Calculated properties

DFT (LDA) predicts that Be₄CuV (P3̄m1, No. 164) has a density of 4.71 g/cm³ and an electronic density of states at the Fermi level N(E_F) of 0.54 per eV per atom. r2SCAN+rVV10 gives ZnSb₂ (P4₂/mnm, No. 136) a density of 5.06 g/cm³, an energy relative to competing phases of 116 meV/atom and an energy of cohesion of 2.36 eV atom⁻¹. DFT-r2SCAN gives Cd₂Pt (P4/mmm, No. 123) a net magnetic moment μ of 0.00 μ_B/atom. DFT-r2SCAN predicts that RhNiH₂ (R3̄m, No. 166) has a net magnetic moment μ of 0.04 μ_B/atom. r2SCAN+D4 gives BiAsO4 (P21/m) an E_form of -1.47 eV atom⁻¹. In the lab, BiAsO4 (phase not stated) shows a formation enthalpy of -795.21 kJ/mol (298.15 K). r2SCAN+rVV10 predicts that MgRbSbCl₆ (F4̄3m, No. 216) has a net magnetic moment μ of 0.00 μ_B/atom. DFT-r2SCAN predicts that MgLiAs (P4/nmm, No. 129) has a net magnetic moment μ of 0.00 μ_B/atom. DFT-PBEsol predicts that Mo5Ge3C (P63/mcm) has a mean linear thermal expansion coefficient at 300 K (full QHA, PBEsol) of 7.2 ppm/°C and a PBEsol percentage of the other modes' thermal expansion cancelled at 300 K by phonons that stiffen on expansion of 0.0 %. rev-vdW-DF2 gives NbBr₂F₂ (Cmmm, No. 65) a largest atomic magnetic moment of 0.14 Bohr magnetons, a magnetic polarization J of 0.00 T and an energy by which FM order is favored over the best competing order of -8.8 meV per magnetic atom. DFT-r2SCAN predicts that MoVH₄ (P4/mmm, No. 123) has a volume per atom of 6.8 Å³ per atom. DD-r2SCANH with spin-orbit coupling predicts that MgAgF₃ (R3̄, No. 148) has a theoretical band-gap energy of 6.75 eV. DFT-r2SCAN gives Ga₄Zn₆Cu₅Li₅ (I4̄, No. 82) a volume per atom of 12.9 Å³ per atom. anisotropic Eliashberg theory in r2SCAN predicts that CuLaSb₂ (P4/nmm, No. 129) has a superconducting transition temperature from anisotropic Eliashberg theory with the r2SCAN functional of 2.0 K. In the lab, CuLaSb2 (P4/nmm) shows a superconducting temperature of 1 K (by resistivity, magnetisation and heat capacity, on a single crystal). r2SCAN, of the electrons alone, at long wavelengths gives aphthitalite (K₁.₅Na₀.₅SO₄) a birefringence Δn of 0.021 and a RI of 1.512. As measured, K1.5Na0.5SO4 (P-3m1) has a size of the birefringence of 0.006 (glaserite) and a refractive index of 1.499 (glaserite, at 589 nm, along c, 298 K). DFT-PBE gives CoRu2Ga3Ge2 (P-1) an E_form of -0.30 eV atom⁻¹. DFT-r2SCAN gives TcW₄Ti₂ (I4/mmm, No. 139) a line resistivity at 8 nm linewidth and 300 K (square cross-section, r2SCAN) of 17.9 uOhm cm. r2SCAN+rVV10 gives CuK₃I₄ (I4̄3m, No. 217) an E_form of -1.26 eV atom⁻¹. r2SCAN+rVV10 predicts that KCsTeS₂ (Cmc2₁, No. 36) has a hydrostatic piezoelectric coefficient d_h of 12.8 pC/N, a lowest eigenvalue of the piezoelectric strain tensor d_3jk (field along polar axis 3) of -8.1 pC/N, a largest shear piezoelectric strain constant of 19.3 pC/N and a maximum thickness-shear mode (TSM) coupling k² of 5.6 %. r2SCAN+rVV10 predicts that CaPb2P2 (P63/mmc) has a net magnetic moment μ of 0.00 μ_B/atom. DFT-r2SCAN predicts that ZnCdLi (P3m1, No. 156) has a density of 6.10 g/cm³, an energy relative to competing phases of 67 meV/atom, an energy of cohesion of 1.52 eV atom⁻¹ and an electronic density of states at the Fermi level N(E_F) of 0.28 per eV per atom. DFT-r2SCAN predicts that SrGa2As2O7 (R32) has a theoretical smallest direct gap of 4.59 eV. r2SCAN+rVV10 predicts that Li₂SiP₂ (Cc, No. 9) has a pressure dependence of the mean index of refraction d⟨n⟩/dP of 10.20 10⁻³ per GPa, a maximum stress-optic coefficient of 27.62 per TPa, a maximum acousto-optic figure of merit M_2 for longitudinal waves of 9.93 10⁻¹⁵ s³/kg and a highest value of the Brillouin figure n⁷p²/(ρv) of 810 10⁻⁹ m² s/kg. r2SCAN+rVV10 predicts that SrSbSeIF (P4/nmm, No. 129) has a theoretical band-gap energy of 0.00 eV. r2SCAN+rVV10 predicts that ScLi (Pm3̄m, No. 221) has a density of 2.03 g/cm³, an energy of cohesion of 2.67 eV atom⁻¹ and an electronic density of states at the Fermi level N(E_F) of 1.215 per eV per atom. r2SCAN+rVV10 gives LiClF2 (I-42d) an E_form of -1.78 eV atom⁻¹. DFT-r2SCAN predicts that SnAu₂Na₂ (R3̄m, No. 166) has a density of 9.04 g/cm³, an energy of cohesion of 2.74 eV atom⁻¹ and an electronic density of states at the Fermi level N(E_F) of 0.285 per eV per atom. DFT-r2SCAN predicts that Al₂NiMn (P4/mmm, No. 123) has a density of 5.48 g/cm³, an energy relative to competing phases of 9 meV/atom, an energy of cohesion of 4.26 eV atom⁻¹ and an electronic density of states at the Fermi level N(E_F) of 0.46 per eV per atom. DFT-r2SCAN gives Al₁₆Cu₉ (Fm3̄m, No. 225) an energy width ΔE of the transparent range above the lowest plasmon resonance of 0.00 eV, a bandwidth of hyperbolic dispersion of 0.00 eV, a chroma √(a*² + b*²) of 19, a CIE L* of 74, an a* of -10 and a CIELAB b* of -17. r2SCAN, of the electrons alone, at long wavelengths predicts that LuHfO3F (P-1) has a RI of 1.953 and a birefringence Δn of 0.089. G0W0@r2SCAN gives LiBiTe2 (Fdd2) (start: r²SCAN) a minimum direct G0W0 band gap (r2SCAN starting point) of 1.13 eV and a G₀W₀/r²SCAN gap difference E_g(direct) − E_g(fundamental) of 0.15 eV. DFT-r2SCAN gives Sm3CuGeS7 (P63) an optical dielectric constant of 7.09, a lowest optical phonon frequency at Γ of 50 cm-1, a top of the phonon spectrum at Γ with the LO–TO correction applied of 440 cm-1 and an average frequency of the IR-active modes of 118 cm-1. DFT-r2SCAN gives TaCuLi₂S₄ (P4̄2m, No. 111) a volume per atom of 25.2 Å³ per atom.